Computed values

A sheet of ZrTiSn2S8 (+1% biaxial strain in its plane) was studied in DFT-PBE (remark: doubtful: the gap is so narrow that the bands may be inverted), where its hole mass (harmonic mean over directions) equals 0.325 m_e.
Within rigid-ion Morse (force field), BaTiO3 (space group Amm2) (+0.75% biaxial strain in the (010) plane) (remark: doubtful) is found to have an energy relative to the unstrained cell of 1.525 meV/atom and a mean in-plane stress, positive in tension of 2.523 GPa.
Within DFT-PBE, Al₄TeSeP₂ (space group Fmm2) is found to have an energy of formation of -0.17 eV per atom.
Within GW (G0W0 from PBEsol), zinc-blende GaP is found to have a theoretical band gap of 2.06 eV. In the lab, it shows a band gap of 2.26 eV (cubic, 300 K).
CsH2PO4 (space group P21) (-0.8% biaxial strain in the (001) plane) was studied in DFT-PBEsol (remark: without LO-TO splitting), where its top optical phonon equals 2312 cm⁻¹. Experiment gives unstrained CsH2PO4 (P21) a highest zone-centre phonon of 2680 cm⁻¹ (80 K, Raman).
CdZnSSe (space group P3m1) (-3% (0001) biaxial strain, out-of-plane dimension fixed) was studied in HSE06@PBE, where its theoretical smallest direct gap equals 1.309 eV. As measured, Cd0.5Zn0.5S0.5Se0.5 (wurtzite, P63mc) has a band gap of 2.43 eV (film, 300 K, optical transmission).
Within HSE06@PBE, Sr₂SeSO₂ (space group R3m) is found to have a theoretical band gap of 1.69 eV.
Cd₂ZnTe₃ (space group Imm2) was studied in Stillinger-Weber (force field), where its volume equals 32.0 Å³ per atom.
Within GFN1-xTB (tight binding), SnSiGe₂ (space group P3m1) (+1.2% strain applied along the [112̄0] axis) is found to have an energy relative to the unstrained cell of 0.886 meV/atom and a uniaxial stress, positive in tension of 0.874 GPa.
Within PET-OMat-S (machine-learned potential), Ru₃SiGe₄ (space group P3m1) (under biaxial strain of -1.5% in the (0001) plane) is found to have an energy relative to the unstrained cell of 3.588 meV/atom and a mean in-plane stress, positive in tension of -2.138 GPa.
BaSrTi₂O₆ (space group Amm2) was studied in HSEsol, where its theoretical smallest direct gap equals 3.763 eV. Experimentally, BaSrTi2O6 (alloy, Pm-3m) has a smallest direct gap of 3.96 eV (film, optical transmittance).
Within HSE06@PBE, Mg₃CdN₂I₂ (space group Cmm2) (remark: doubtful: the step to a band edge, which was taken from another method's bands, may not hold here) is found to have a theoretical smallest direct gap of 1.794 eV.